DFT results

Calculations on Ir$_{6}$AgNi (P4/mmm, no. 123) with HSE06 hybrid DFT yield a lowest ω$_{opt}$(Γ) (< 0 if imaginary) of 70.78 cm⁻¹.
Calculations on ScRuCuSn (F-43m) with PET-OMat-S (machine-learned potential) yield a lowest ω$_{opt}$(Γ) (< 0 if imaginary) of 104.6 cm⁻¹.
Calculations on PtPdAuGa (P4mm) with PET-OMAD-S (machine-learned potential) yield a lowest ω$_{opt}$(Γ) (< 0 if imaginary) of 73.07 cm⁻¹.
Measurements on Cs2PtCl6 (Fm-3m) find a refractive index of 1.757 (on a powder). Calculations on vacancy-ordered double perovskite Cs2PtCl6 (Fm-3m) (+1.6% uniaxial strain along [110], other dimensions held) with GGA-PBEsol yield a lowest ω$_{opt}$(Γ) (< 0 if imaginary) of 45.66 cm⁻¹, a mean electronic dielectric constant ε$_{∞}$ of 3.194 and a long-wavelength index of refraction (isotropic average) of 1.787.
With GGA-PBEsol, we obtain for Sc$_{3}$Mg$_{5}$ (Cmmm, no. 65) a lowest ω$_{opt}$(Γ) (< 0 if imaginary) of 78.64 cm⁻¹.
With GGA-PBEsol, we obtain for PtGe$_{4}$S$_{3}$Te$_{2}$ (I4mm, no. 107) a lowest ω$_{opt}$(Γ) (< 0 if imaginary) of -132.8 cm⁻¹.
Calculations on Cu$_{3}$Pt$_{2}$Co$_{2}$ (I4mm, no. 107) with PET-OMat-S (machine-learned potential) yield a lowest ω$_{opt}$(Γ) (< 0 if imaginary) of 69.68 cm⁻¹.
With rVV10, we obtain for C$_{7}$H$_{4}$Cl$_{2}$O (P2$_{1}$, no. 4) (at 2 GPa) a lowest ω$_{opt}$(Γ) (< 0 if imaginary) of 27.57 cm⁻¹.
Calculations on MgZn2O3 (P3m1) (+2.4% uniaxial strain along [11-20]) with GGA-PBEsol yield a lowest ω$_{opt}$(Γ) (< 0 if imaginary) of 54.81 cm⁻¹.
Calculations on Ta$_{2}$Sr$_{2}$O$_{7}$ (C2/m, no. 12) with SevenNet-0 (machine-learned potential) yield a lowest ω$_{opt}$(Γ) (< 0 if imaginary) of 74.56 cm⁻¹.
With PET-OMat-S (machine-learned potential), we obtain for Al$_{3}$Rh$_{2}$W (P4/mmm, no. 123) a lowest ω$_{opt}$(Γ) (< 0 if imaginary) of 99.32 cm⁻¹.
Calculations on RuGdNaH$_{6}$ (F-43m, no. 216) with SevenNet-0 (machine-learned potential) yield a lowest ω$_{opt}$(Γ) (< 0 if imaginary) of 109.9 cm⁻¹.
With GGA-PBEsol, we obtain for CuAgS (Cmcm, no. 63) a lowest ω$_{opt}$(Γ) (< 0 if imaginary) of 32.88 cm⁻¹.
Calculations on Co$_{4}$Ir$_{2}$MoNb (Amm2, no. 38) with SevenNet-0 (machine-learned potential) yield a lowest ω$_{opt}$(Γ) (< 0 if imaginary) of 53.56 cm⁻¹.
With PET-OMat-S (machine-learned potential), we obtain for CdFeHf$_{2}$ (P4/mmm, no. 123) a lowest ω$_{opt}$(Γ) (< 0 if imaginary) of 63.52 cm⁻¹.
With PET-OMat-S (machine-learned potential), we obtain for CoTa$_{7}$ (Im-3m, no. 229) a lowest ω$_{opt}$(Γ) (< 0 if imaginary) of 61.08 cm⁻¹.